Calculated properties

Compound & Symmetry & Functional & Remark & Result & expt. \\
\hline
defect chalcopyrite mercury gallium telluride & I$\bar{4}$ & DFT (r2SCAN) & - & net spin moment 0.00 μB per atom & - \\
tetragonal KNaLaNbO$_5$ & P4/nmm & the RPA on the volume (on PBEsol's orbitals) & - & volume in the random-phase approximation 15.42 Å³/atom & volume = 15.55 Å³/atom (diffraction) \\
CaY2O4 & Fd-3m & HSE06 with spin-orbit coupling & - & computed energy band gap 5.80 eV & - \\
tetragonal La$_2$InO$_2$ & I4/mmm & DFT (r2SCAN) & - & calculated density 5.93 g/cm³; decomposition energy ΔE$_d$ (compound minus competing phases) 20 meV atom⁻¹; cohesive energy 5.85 eV atom⁻¹ & - \\
Sc3SiTe2 & C2/m & r²SCAN+rVV10 & - & calculated density 4.89 g/cm³; decomposition energy ΔE$_d$ (compound minus competing phases) 2 meV atom⁻¹; cohesive energy 4.96 eV atom⁻¹; DOS(E$_F$) 0.42 per eV per atom & - \\
tetragonal ThHg$_2$Sn & I4/mmm & DFT (r2SCAN) & - & bulk modulus K 74 GPa & - \\
trigonal FeCo$_4$Ga(0001) surface & P3m1 & DFT (r2SCAN) & - & specific surface energy 2.13 J m-2 & - \\
Ca2Ce2H9 & I4/mmm & DFT (r2SCAN) & the crystal is unstable & decomposition energy per H$_2$ released 0.52 eV per molecule & - \\